Calculated properties

When marcasite-type RuSb2 (#58) (-1% (001) biaxial strain) is calculated with rev-vdW-DF2 (remark: doubtful: the gap is so narrow that the bands may be crossed or inverted), the calculated minimum direct band gap is 0.452 eV. Measurements on unstrained RuSb2 (orthorhombic marcasite-type, Pnnm) find a smallest direct gap of 0.79 eV (single crystal, along c, infrared reflectivity).